DFT-LDA gives AlSi6P (space group R3m) a TDDFT absorption depth at 30.4 nm of 244.6 nm, a TDDFT absorption depth at 58.4 nm of 90.1 nm, a reflectivity at 30.4 nm (TDDFT) of 0.16 %, a reflectivity at 58.4 nm (TDDFT) of 4.9 % and an optical penetration depth at 30.4 nm divided by that at 58.4 nm of 2.7.

r2SCAN meta-GGA gives Y3Ga2As2 (space group R-3m) an electrical resistivity of a square nanowire 8 nm wide at 300 K (r2SCAN) of 68.2 μΩ-cm.

r2SCAN, of the electrons alone, at long wavelengths gives lithium calcium aluminium fluoride (LiCAF) a birefringence δ of 0.002 and a refraction index of 1.413. When LiCaAlF6 (P-31c) is measured, the refractive index is 1.39 (trigonal, single crystal, average index).

r2SCAN meta-GGA predicts that tetragonal ZnBeBr4 (space group I-4, no. 82) has a highest zone-centre vibrational wavenumber excluding the longitudinal-optical (LO) shift of 472 cm⁻¹, a dominant Raman peak position (120–400 cm⁻¹ window) of 142 cm⁻¹, a Raman scattering efficiency of the strongest peak in the 120–400 cm⁻¹ range of 184.0 10⁻⁹ per cm and steradian, a differential Raman cross-section per unit volume summed over all non-LO lines between 120 and 400 cm⁻¹ of 226.9 10⁻⁹ per cm and steradian and an integrated intensity of the strongest Raman peak between 120 and 400 cm⁻¹ relative to the whole spectrum of 50 %.

the Bethe-Salpeter equation (on r2SCAN's bands) gives tetragonal thorium nitride fluoride (space group P4/nmm, no. 129) a lowest singlet exciton binding energy from the Bethe–Salpeter equation of 0.516 eV, an energy of the first bright exciton relative to the lowest singlet exciton of 177 meV, a total oscillator strength of the lowest bright exciton of 1.03 per nm³ and a ΔE_ST of 76.9 meV.

DFT (PBE) predicts that trigonal Mo2H3 (space group P-3m1, no. 164) has a density ρ of 8.31 g/cc, a signed distance to the hull of all other phases (positive above) of -3 meV per atom, an E_coh per atom of 3.89 eV/atom and a DOS at E_F of 0.30 per eV per atom.

r2SCAN meta-GGA predicts that LaSi3N5 (space group P212121) has a formation energy from the elements of -1.48 eV/atom.

optB86b-vdW predicts that orthorhombic TlF (space group Pbcm) has a magnetic moment per atom of 0.00 μ_B/atom.

isotropic Eliashberg theory in PBEsol predicts that orthorhombic Ag2Cd (space group Cmcm, no. 63) has a T_c (isotropic Migdal–Eliashberg) of 0.0 K.

r2SCAN meta-GGA predicts that tetragonal KAg2SbS4 (space group I-42m, no. 121) has a V/N of 25.4 Å³ per atom. Experiment gives it a volume of 25.01 Å³/atom (diffraction).

G0W0@r2SCAN predicts that monoclinic ZnInGeN3 (space group P21, no. 4) (start: r²SCAN) has a G0W0-corrected r2SCAN minimum direct band gap of 1.97 eV and a direct QP gap minus fundamental QP gap (G_0W_0 from r2SCAN) of 0.00 eV.

r2SCAN meta-GGA gives cubic YbRu (space group Pm-3m, no. 221) a formation energy from the elements of -0.04 eV/atom.

r2SCAN+rVV10, from the Fermi surface gives hexagonal LuIrSn (space group P-62m, no. 189) a mean intraband plasma frequency of 3.81 eV.

r2SCAN+rVV10 predicts that rhombohedral InGa3Se4 (space group R3m, no. 160) has a m_e* of 0.15 mₑ.

DD-r2SCANH with spin-orbit coupling predicts that orthorhombic lithium digermanate (space group Ccc2, no. 37) has a calculated band gap of 7.51 eV.

r2SCAN meta-GGA gives orthorhombic TiBi2 (space group Fddd, no. 70) a calculated band gap of 0.00 eV.

r2SCAN with spin-orbit coupling, by independent particles and with the shift to HSE06's gap predicts that triclinic SnSbSF3 (space group P1, no. 1) (gap: HSE06, wavelength: 589, thickness: 500) has a spread in the absorption edge across light polarizations with SOC of 0.50 eV, an absorption coefficient α at λ = 589 nm (SOC included) of 0.00 per μm, an upper limit of solar power conversion efficiency (PCE) for a 500 nm film with SOC included of 1.4 %, an electronic part of the relative permittivity at the IPA level with spin-orbit effects of 4.30 and an Abbe number including spin–orbit coupling of 14.3.

r2SCAN meta-GGA gives orthorhombic Hf2Zr3Si5 (space group Cmcm, no. 63) a density ρ of 7.40 g/cc, a signed distance to the hull of all other phases (positive above) of 2 meV per atom, an E_coh per atom of 6.24 eV/atom and a DOS at E_F of 0.23 per eV per atom.

r2SCAN meta-GGA gives monoclinic Sn2Ta2O7 (space group Cc, no. 9) a density ρ of 7.71 g/cc, a signed distance to the hull of all other phases (positive above) of 85 meV per atom and an E_coh per atom of 6.26 eV/atom. In experiments on Sn2Ta2O7 (sukulaite, Fd-3m), the density is 8.33 g/cm³ (synthetic).

r2SCAN meta-GGA gives cubic Sc3AlO (space group Pm-3m, no. 221) a room-temperature resistivity of 31.5 μΩ-cm.

strained cells' levels (r2SCAN, without spin-orbit coupling) predicts that cubic trisodium thioantimonite (space group P213, no. 198) has a hole deformation potential of 0.6 eV.

r2SCAN meta-GGA gives LuZnGe (space group P63/mmc) a current spin polarization P (majority minus minority) of 0.0 %, a smallest principal plasma frequency of 1.62 eV, an intraband plasma frequency maximised over crystal directions of 3.18 eV, an electron mean free path–resistivity product λρ_0 of 42.8 10⁻¹⁶ Ω m², a ρλ along the best axis of 32.8 10⁻¹⁶ Ω m² and a (ρλ)_max (worst axis) of 109.7 10⁻¹⁶ Ω m².

DFT (PBEsol) predicts that Ni7P4 (space group P-43m) has a V/N of 12.4 Å³ per atom.

HSE06 hybrid DFT gives BaSrO2 (space group P63/mmc) a magnetic moment per atom of 0.00 μ_B/atom.

Boltzmann equation in PET-MAD, on a structure that the potential relaxed and DFT didn't gives scheelite-type barium tungsten oxide (space group I41/a, no. 88) (temperature: 300) an average lattice thermal conductivity at 300 K from the Boltzmann transport equation with a machine-learned potential of 2.44 W/m-K, a largest eigenvalue of the κ_l tensor at 300 K (MLIP + BTE) of 2.68 W/m-K, a MLIP-BTE phonon thermal conductivity at 300 K, minimised over all directions of 1.94 W/m-K, a lattice thermal conductivity anisotropy ratio κ_max/κ_min at 300 K (BTE, machine-learned potential) of 1.38, an isotropic average of κ_l at 300 K in the absence of isotopic disorder (MLFF-based Boltzmann transport calculation) of 2.45 W/m-K and an avg. phonon linewidth/frequency (300 K, BTE, ML potential) of 2.7 %. Experiment gives it a thermal conductivity of 3 W/(m K) (tetragonal).

anisotropic Eliashberg theory in r2SCAN predicts that ZrNiSb (space group Pnma) has an anisotropic Eliashberg T_c (r2SCAN) of 0.0 K.

r2SCAN meta-GGA gives tetragonal KReO4(CO2) (space group I-4, no. 82) (element: O) a mean O 1s core-level shift due to screening of 2.97 eV.

r2SCAN+rVV10 gives orthorhombic antimonyl bromide (space group Pbcm, no. 57) a highest zone-centre vibrational wavenumber excluding the longitudinal-optical (LO) shift of 685 cm⁻¹, a dominant Raman peak position (120–400 cm⁻¹ window) of 185 cm⁻¹, a Raman scattering efficiency of the strongest peak in the 120–400 cm⁻¹ range of 2194.6 10⁻⁹ per cm and steradian, a differential Raman cross-section per unit volume summed over all non-LO lines between 120 and 400 cm⁻¹ of 2371.0 10⁻⁹ per cm and steradian and an integrated intensity of the strongest Raman peak between 120 and 400 cm⁻¹ relative to the whole spectrum of 41 %.

HSE06 hybrid DFT predicts that rhombohedral Ba2SrUO6 (space group R-3, no. 148) has a calculated minimum vertical gap between the valence and conduction bands of 4.22 eV.

r2SCAN+D4 gives tetragonal YGeTe4 (space group P4/nmm, no. 129) a plasmonic figure of merit −ε′/ε″ at 633 nm of 0.71, a power reflection coefficient at 633 nm of 63 %, a total solar absorptance of a smooth, flat surface of 43 % and a light transmittance τ_v for a 10-nm-thick layer of 43 %.

a calculation of effective masses (r2SCAN on HSE06+D3's structure, without spin-orbit coupling) predicts that rhombohedral magnesium indium selenide (space group R-3m, no. 166) (remark: or more) has a maximum eigenvalue of the hole effective-mass tensor of 50 mₑ.

r2SCAN+rVV10 predicts that monoclinic Ba2ReO5(CN) (space group Pm, no. 6) has a magnetic moment per atom of 0.00 μ_B/atom.